{"formula": "silicon dioxide (SiO2)", "sg": "Cc, #9", "case": "(010) surface, film thickness 8.8 Å", "measured": "SiO2 (amorphous): ionisation energy = 9.4 eV", "xc": "GGA-PBE", "ionization energy [eV]": 6.62}
{"formula": "ordered CdSe0.4Te0.6(010)", "sg": "Cm, #8", "case": "film thickness 6.9 Å", "xc": "GGA-PBE", "ionization energy [eV]": 5.41}
{"formula": "C54 titanium digermanide(010)", "sg": "Fddd, #70", "case": "film thickness 4.3 Å", "xc": "r²SCAN", "E_vac − E_F [eV]": 4.71}
{"formula": "tantalum(V) oxide (Ta2O5)", "sg": "Cmmm, #65", "case": "(010) surface, film thickness 19.5 Å", "xc": "r²SCAN", "remark": "doubtful: it includes the strain energy of another functional's geometry", "surface formation energy [J/m^2]": 0.79}
{"formula": "chalcopyrite LISe(110)", "case": "film thickness 6.3 Å", "measured": "bulk LiInSe2 (Pna21): band gap = 2.83 eV (300 K, UV-vis-NIR transmission)", "xc": "GGA-PBEsol", "theoretical smallest direct gap [eV]": 1.819}
{"formula": "LiBi7SbInTe14", "sg": "Pm, #6", "xc": "LDA", "ΔH_f [eV per atom]": -0.27}
{"formula": "scheelite lanthanum niobate", "case": "Zr replacing La, 1 out of 4", "xc": "GGA-PBEsol", "remark": "doubtful: the moment doesn't fit the electron count, so bands are partly filled on this k-mesh", "net spin magnetization integrated over the cell [μ_B]": 0.768, "maximum site-projected spin moment [μ_B]": 0.460}
{"formula": "Ag2ClBr", "sg": "R-3m", "case": "Hg substituting for Ag, 1 in 14", "xc": "GGA-PBEsol", "net spin magnetization integrated over the cell [μ_B]": 0.917, "maximum site-projected spin moment [μ_B]": 0.261}
{"formula": "ordered Sb2Se1.5S0.5Te", "sg": "Pm, #6", "xc": "HSE06@PBE", "remark": "doubtful: the step to a band edge, which was taken from another method's bands, may not hold here", "theoretical electronic band gap [eV]": 0.27}
{"formula": "HgGeSb2Te5", "sg": "P3m1, #156", "case": "neutral vacant Sb site (site 1 of 2), 36-atom cell, μ_i = μ_i(pure element)", "xc": "MACE-MPA-0 (machine-learned potential)", "remark": "doubtful: it includes the strain energy of another functional's geometry", "defect formation enthalpy ΔH_f [eV]": 1.06}
{"formula": "Ca2TiSnO6", "sg": "P4/mmm, #123", "xc": "BLYP", "ΔH_f [eV per atom]": -2.69}
{"formula": "RuNiAl3(100)", "sg": "I4mm, #107", "case": "film thickness 9.2 Å", "xc": "r²SCAN", "theoretical electronic band gap [eV]": 0.00}